DFT results

* Sr2Rh3AgSb4 (No. 115), neutral Rh-on-Sb antisite defect (site 2 of 3), 30-atom cell: GGA-PBEsol average DOS within approximately ±0.4 eV of the Fermi level 0.640 states/eV per atom
* Mn2CoAl (F-43m), Ru substituting for Co, 1 in 8: r²SCAN ΔE_sub -0.33 eV
* FeCoNi3 (No. 107): MEAM (force field) C44 95.20 GPa, polycrystalline Poisson's ratio ν (Hill average) 0.321, longitudinal sound velocity v_l (polycrystalline) 5.837 km s⁻¹, speed of sound (shear waves, polycrystal) 2.997 km s⁻¹, Debye temperature from elastic wave velocities 447.1 K
* Pd3Al(1 0 1) surface (No. 140), 4.4 Å film: HISS average DOS within approximately ±0.2 eV of the Fermi level 0.287 states/eV per atom
* HfTaSe (No. 129), Mo incorporated on the Ta sublattice, 1 in 8: HSE06+D3(BJ) average DOS within approximately ±0.4 eV of the Fermi level 0.377 states/eV per atom
* Sr2ZnS3 (No. 62), P incorporated on the S sublattice (site 2 of 3), 1 in 24: r²SCAN+D3(BJ) (remark: doubtful: it includes the strain energy of another functional's geometry) ΔE_sub 3.35 eV
* Sc3GeS2 (P-3m1): r²SCAN+SOC average DOS within approximately ±0.4 eV of the Fermi level 0.386 states/eV per atom
* BaSr, film with its surfaces parallel to the (10-10) planes, about 11 Å thick: rMS-RPBEl average DOS within approximately ±0.2 eV of the Fermi level 1.720 states/eV per atom
* MnRh5Cu2 (I4/mmm): GGA-PBEsol (remark: doubtful: it relaxed to a cell whose proportions differ from the given one's by over 8%) average DOS within approximately ±0.4 eV of the Fermi level 1.053 states/eV per atom, spin polarisation of the electronic states near the Fermi level 20.72 %, largest atomic spin magnetic moment 2.378 μ_B
* MnAsSe4, sheet: DFT-LDA average DOS within approximately ±0.4 eV of the Fermi level 0.364 states/eV per atom, spin polarisation of the electronic states near the Fermi level -0.57 %, largest atomic spin magnetic moment 2.729 μ_B
* Zr6AuAg (No. 139): PET-OMat-S (machine-learned potential) K_0 100 GPa
* β-GaSe (P63/mmc), Ta substituting for Se, 1 in 16: RS-DDH (remark: doubtful) calculated largest spacing between adjacent energy levels near the Fermi level 0.679 eV, calculated energy gap between occupied and unoccupied states 0.679 eV [experiment: undoped GaSe (P63/mmc): band gap = 2.0 eV]
* Sr2Au2Sb(0 1 0) surface (No. 71), 9.9 Å film: r²SCAN+SOC surface formation energy 0.47 J/m²
* ScRhSi3(1 0 0) surface (No. 65), 7.8 Å film: r²SCAN average nearest-neighbor distance ⟨d_NN⟩ 2.439 Å, slab thickness d between the centres of the outermost atoms 6.204 Å, shortest interatomic distance 2.267 Å
* Rh2Pt (Pnma), (100) surface, 5.4 Å film: GGA-PBEsol workfunction 5.03 eV
* HfPdSi2 (No. 26): r²SCAN V/N 16.2 Å^3/atom